Simulation summary

Compound & Space group & System & Functional & Remark & Result & experiment \\
\hline
tetragonal B2C2Y & P4/mbm & - & PBEsol & - & DOS within ~0.4 eV of E_F 0.169 states/eV per atom; isotropic shear modulus μ (Hill approximation) 132.7 GPa; E_VRH 321.7 GPa; C11 537.6 GPa; C12 213.9 GPa; C13 41.71 GPa & shear modulus 87 GPa (polycrystal), Young's modulus 207 GPa (polycrystal) \\
orthorhombic MoSeTe & Pmn2_1 & 2D form, number of layers: 1 & r2SCAN+rVV10 & doubtful: it includes the strain energy of another functional's geometry & enthalpy of formation -0.36 eV/atom & - \\
(010)-oriented monoclinic GeN4Si2 surface & P2_1/m & 4.4 Å thin film & HSE06@PBE & - & theoretical lowest direct band-gap energy E_dir 2.023 eV & - \\
tetragonal EuSe4Y2 & I-42d & - & PBE & - & lattice parameter along the a axis 8.847 Å; c 8.792 Å & - \\
TaWMo2S8 & Pmm2 & neutral Mo vacancy (site 2 of 2), 24-atom cell, from the pure elements & PBE+D3(BJ) & - & defect formation energy 6.94 eV & - \\
M-type lutetium tantalate & - & W dopant on a Ta site (W_Ta), 1 out of 4 & PBEsol & doubtful & energy of substitution 3.59 eV & - \\
Ag & R-3m & (0001) surface, 4.7 Å film & PBE & doubtful & DOS within ~0.2 eV of E_F 0.298 states/eV per atom & - \\
monoclinic ordered PtS0.5SeTe0.5 & Pm & As dopant on a Se site (As_Se) (site 1 of 2), 1 out of 8 & LDA & doubtful: it includes the strain energy of another functional's geometry & energy of substitution 0.24 eV & - \\
tetragonal CaGaO6SrTa & I-4 & - & PBE0@PBE & - & theoretical energy band gap 6.87 eV & - \\
Na4SSe & P4/mmm & (101) surface, 15.3 Å film & r2SCAN & - & E_vac − E_CBM 1.35 eV & - \\
(11-20)-oriented rhombohedral Pb4Se5Sn surface & R-3m & 4.4 Å thin film & PBE & - & valence band maximum below the vacuum level 4.68 eV & - \\
rhombohedral Au2Ge2MgTi & R3m & Si dopant on a Ge site (Si_Ge) (10-fold site), 1 out of 8 & PBEsol & - & lattice parameter along the a axis 4.279 Å; c 21.19 Å; average distance from the dopant site to its 10 nearest neighbors 2.866 Å; ΔV_atom/V_atom -0.621 % & - \\
3C-SiC & F-43m & - & LDA & doubtful: it includes the strain energy of another functional's geometry & enthalpy of formation -0.24 eV/atom & formation enthalpy -65.3 kJ/mol (β, cubic, 298 K) \\
cubic CGe3Si4 & P-43m & Mg dopant on a Si site (Mg_Si), 1 out of 16 & AM05 & doubtful: it includes the strain energy of another functional's geometry & energy of substitution 0.39 eV & - \\
PtNi2 & P2/m & (001) surface, 12.5 Å film & PBEsol & - & DOS within ~0.2 eV of E_F 1.675 states/eV per atom; spin polarization near the Fermi level -65.18 %; highest spin moment of any atom 0.791 μ_B & - \\
orthorhombic ordered Ba0.5Sr0.5Zr0.5Ti0.5O3 & Pmm2 & - & vdW-DF-C09 & - & enthalpy of formation -3.61 eV/atom & - \\